compound & symmetry & system & measured & functional & remark & result \\
\hline
N$_2$TaTi & Pmm2, orthorhombic & - & - & LDA & - & calculated band gap 0.0 eV \\
MoNTa & P4/nmm, tetragonal & - & a = 3.081, c = 7.8 Å (Z phase, filled θ-CuTi type) & PBE & - & density 12.90 g/cm³; mean distance to the nearest neighbour 2.192 Å; lattice constant a 3.092 Å; lattice constant c 7.836 Å; mean distance from the Mo site to its first shell of neighbours 2.184 Å \\
8H-silicon carbide & P6$_3$mc, hexagonal & - & volume 10.34 Å³/atom (8-layer polytype, diffraction) & GFN1-xTB (tight binding) & - & volume 11 Å³ per atom \\
Al$_5$As$_6$In & P3m1, trigonal & +3.6% shear, axes [1$\bar{1}$00] and [11$\bar{2}$0] & - & PBEsol & doubtful & mean electronic relative permittivity 10.39; long-wavelength refractive index (mean over directions) 3.223 \\
InN$_2$Sc & C2/m, monoclinic & (001) in-plane biaxial strain of +1.6% & - & PET-OMAD-S (machine-learned potential) & - & volume 12 Å³ per atom \\
GeSe$_4$Sn$_3$ & - & atomically thin sheet & - & HSE06@PBE & doubtful & ionization potential 4.9 eV \\
zinc germanium nitride & P3m1, trigonal & - & - & PBE & - & lattice constant a 3.211 Å; lattice constant c 5.353 Å; density 5.769 g/cm³; mean distance to the nearest neighbour 1.892 Å; shortest distance from Ge to its first shell of neighbours 1.795 Å; longest distance from Ge to its first shell of neighbours 1.994 Å \\
tin disulfide & - & atomically thin sheet & - & rev-vdW-DF2 & - & mean electron mass 0.42 electron masses \\